DFT results

GGA-PBE run on Hf4 S10 Zr1, S-site As (AsS) (site 3 of 3) in a sheet, 10% As substitution (remark: doubtful) finished: total spin moment ms of the cell = 0.199 μB, maximum site-projected spin moment = 0.095 μB
rev-vdW-DF2 run on rhombohedral Ge1 Se1 (R3m, No. 160) finished: atomic volume = 23.9 Å^3/atom; vs expt.: Ge1 Se1 (Pnma): volume = 22.57 Å³/atom (diffraction)
GGA-PBEsol run on tetragonal Co1 Ni2 S4 (I4_1/amd, No. 141) finished: lattice parameter a = 6.534 angstrom, lattice constant c = 9.240 angstrom
GGA-PBE run on trigonal Cd1 Mg1 Se2 (P3m1, No. 156), (11-20) surface plane, 6.5 Å thick layer finished: IP = 5.97 eV
GGA-PBE run on orthorhombic Ge1 Ni2 Si1 (Pmn2_1, No. 31) finished: lattice parameter a = 3.392 angstrom, b = 5.329 angstrom, lattice constant c = 5.740 angstrom, crystallographic density Dx = 6.981 g/cm3, mean nearest-neighbour distance = 2.322 angstrom, minimum nearest-neighbour distance = 2.280 angstrom
LDA run on rock-salt ZrN (Fm-3m, No. 225), N-site C (CN), on 1 of 16 sublattice sites (remark: doubtful: it includes the strain energy of another functional's geometry) finished: substitutional energy = 2.33 eV
PBE+D3(BJ) run on monoclinic Ga2 Se1 Te1 (Cm, No. 8), atomically thin sheet, layer count 1 (remark: doubtful) finished: electron affinity (EA) = 3.74 eV
r²SCAN run on tetragonal Cu1 Ir1 (P4/mmm, No. 123) finished: atomic volume = 13.1 Å^3/atom
r²SCAN run on monoclinic Hf1 Si4 Ti1 Zr2 (Pm, No. 6) finished: lattice parameter a = 5.226 angstrom, b = 3.747 angstrom, lattice constant c = 6.864 angstrom
rev-vdW-DF2 run on cubic F1 H3 Na4 (Pm-3m, No. 221) finished: harmonic mean of the directional hole effective masses = 0.918 m₀, enthalpy of mixing ΔH_mix from the Fm-3m end members NaF and NaH = 5.512 meV per atom
r²SCAN run on cotunnite-type CaF2, (0 1 0) surface plane, 3.6 Å thick layer finished: electron affinity (EA) = 1.17 eV
GGA-PBEsol run on orthorhombic Nb1 Si4 Ti1 (F222, No. 22), (1 1 0) surface plane, 4.1 Å thick layer finished: WF = 4.19 eV
PW91 run on β-RuP4 (P-1) finished: calculated largest Eg near the Fermi energy = 1.107 eV, calculated occupied-unoccupied gap = 1.107 eV; vs expt.: band gap = 0.64 eV (h, triclinic, powder, 400 to 550 K, thermal gap, twice the resistivity activation energy, resistivity vs temperature)
GGA-PBE run on trigonal C1 Hf1 Mo1 (P3m1, No. 156), (11-20) surface plane, 6.3 Å thick layer finished: mean nearest-neighbour distance = 2.096 angstrom, slab thickness between the outermost nuclei = 4.734 angstrom, minimum nearest-neighbour distance = 1.984 angstrom
HSE06+D3(BJ)-ATM run on PbFCl-type LaOCl, (1 0 1) surface plane, 14.2 Å thick layer finished: IP = 7.06 eV
PBE+rVV10L run on TaWS4 (P-6m2) (remark: doubtful) finished: density of states within about 0.4 eV of the Fermi energy = 0.331 states/eV per atom
PBE0@PBE run on rhombohedral Al1 Ga1 O3 (R-3, No. 148), (11-20) surface plane, 4.9 Å thick layer finished: electron affinity (EA) = 4.09 eV
GGA-PBE run on rhombohedral C1 Ge1 Si2 (R3m, No. 160), (11-20) surface plane, 5.3 Å thick layer finished: surface energy = 1.18 J/m2
GGA-PBE run on tetragonal K1 Na3 Te2 (P-4m2, No. 115) finished: ΔHf = -0.93 eV per atom
HSE06@PBE run on trigonal Al5 Ga1 N6 (P31m, No. 157), (10-10) surface plane, 4.7 Å thick layer finished: IP = 6.27 eV
r²SCAN run on orthorhombic Si5 Sn1 (Imm2, No. 44), Si-site Al (AlSi) (next to 4 Si), 10% Al substitution finished: calculated largest Eg near the Fermi energy = 0.476 eV, calculated occupied-unoccupied gap = 0.000 eV
PBE+D3(BJ) run on monoclinic Bi3 Sb1 Se2 Te4 (Pm, No. 6) finished: atomic volume = 31.3 Å^3/atom
r²SCAN run on hcp Ni (P63/mmc), (0001) surface, 8.0 Å film (remark: doubtful: the cells may be in different spin or electronic states, so their differences needn't come from the stated change) finished: density of states within about 0.2 eV of the Fermi energy = 0.928 states/eV per atom, spin polarisation near the Fermi level = -68.45 %, maximum site-projected spin moment = 0.753 μB
GGA-PBEsol run on ZnPt (P213), (001) surface, 4.9 Å film finished: WF = 4.96 eV